{"formula": "ordered In₀.₁₂₅Ga₀.₈₇₅Se₀.₈₇₅S₀.₁₂₅", "sg": "P3m1", "case": "+2% [112̄0] uniaxial strain", "xc": "PBE0@PBE", "computed band-gap energy [eV]": 1.92}
{"formula": "aphthitalite (K₁.₅Na₀.₅SO₄)", "case": "external pressure of 10 GPa", "xc": "PBE0@PBE", "computed band-gap energy [eV]": 9.41}
{"formula": "ordered GeS₀.₅Te₀.₅", "sg": "Cm", "case": "-2% isotropic strain within the (100) plane", "xc": "GW (G0W0 from PBE)", "computed band-gap energy [eV]": 0.28}
{"formula": "Co₃Fe₂Ni", "sg": "Pmm2", "xc": "GGA-PBEsol", "computed band-gap energy [eV]": 0.00}
{"formula": "Ca₃Ti₂SnO₉", "sg": "P4/mmm", "case": "using the Pb₃Ti₂SnO₉ cell parameters", "xc": "GGA-PBEsol", "computed band-gap energy [eV]": 1.63}
{"formula": "ilmenite-type MnSnO₃", "case": "+3% isotropic strain within the (0001) plane", "xc": "GGA-PBE", "computed band-gap energy [eV]": 0.00}
{"formula": "ordered Hg₀.₅Mg₀.₅S", "sg": "P3m1", "case": "-1% [0001] uniaxial strain", "xc": "PBE0@PBE", "computed band-gap energy [eV]": 2.37}
{"formula": "VN", "sg": "I4/mmm", "case": "using the CrN cell parameters", "xc": "GGA-PBE", "computed band-gap energy [eV]": 0.00, "observed": "unstrained VN (NaCl type, Fm-3m): band gap = 0 eV (a metal, no gap)"}
{"formula": "ZnO", "sg": "Cmc21", "xc": "GGA-PBEsol", "computed band-gap energy [eV]": 0.68, "observed": "ZnO (phase not stated): band gap = 3.37 eV (intrinsic ZnO)"}
{"formula": "Ti₂VCN₂", "sg": "Imm2", "xc": "optB86b-vdW", "computed band-gap energy [eV]": 0.00}
{"formula": "Y₂PtZn", "sg": "P4/mmm", "case": "+0.5% isotropic strain within the (001) plane", "xc": "r²SCAN", "computed band-gap energy [eV]": 0.00}
{"formula": "vacancy-ordered double perovskite Cs₂SnCl₆", "xc": "r²SCAN", "computed band-gap energy [eV]": 3.12, "observed": "optical gap = 4.66 eV (diffuse reflectance)"}
{"formula": "HfSi₅N₈", "sg": "I4̄", "xc": "GGA-PBEsol", "computed band-gap energy [eV]": 3.35}
{"formula": "AgBiSeTe", "sg": "R3m", "xc": "HSE06@PBE", "computed band-gap energy [eV]": 1.24}
{"formula": "Li₂AgBi", "sg": "Fm3̄m", "case": "using the Li₂AgSn cell parameters", "xc": "WC+SOC", "computed band-gap energy [eV]": 0.00}
{"formula": "Li₆Hf₂O₇", "sg": "C2/c", "case": "+1.2% [100] uniaxial strain", "xc": "GGA-PBE", "computed band-gap energy [eV]": 4.42}
{"formula": "AgLi₃H₈N₄", "sg": "I4̄", "case": "-1.5% isotropic strain within the (001) plane", "xc": "revTPSS", "computed band-gap energy [eV]": 1.90}
{"formula": "ordered InGa₀.₅Al₀.₅O₃", "sg": "R3", "xc": "HSE", "computed band-gap energy [eV]": 3.84}
{"formula": "GaAl₂PAs₂", "sg": "P3m1", "xc": "GLLB-SC", "computed band-gap energy [eV]": 2.26}
{"formula": "2H-SnS₂", "sg": "P3̄m1", "case": "-1.2% isotropic strain within the (0001) plane", "xc": "GW (G0W0 from PBE)", "computed band-gap energy [eV]": 2.20, "observed": "unstrained SnS2 (2H polytype, hexagonal layered, P-3m1): band gap = 2.25 eV (single crystal, 300 K, FTIR optical absorption)"}
{"formula": "MgCdZnO₃", "sg": "P3̄m1", "case": "-2% isotropic strain within the (112̄0) plane", "xc": "HSE", "computed band-gap energy [eV]": 2.67}
{"formula": "GaAlO₃", "sg": "R3m", "xc": "HSE06@PBE", "computed band-gap energy [eV]": 3.64, "observed": "GaAlO3 (alloy, R-3c): band gap = 6.45 eV (film, XPS energy-loss onset)"}
{"formula": "Sn2GeSi7", "sg": "R3m", "case": "+3% biaxial strain in the (0001) plane", "xc": "SCAN", "computed band-gap energy [eV]": 0.00}
{"formula": "ferroelectric NaNO₂", "case": "-3.6% isotropic strain within the (100) plane", "xc": "r²SCAN", "computed band-gap energy [eV]": 2.83, "observed": "unstrained NaNO2 (Imm2): optical gap = 3.14 eV (293.15 K, optical absorption edge)"}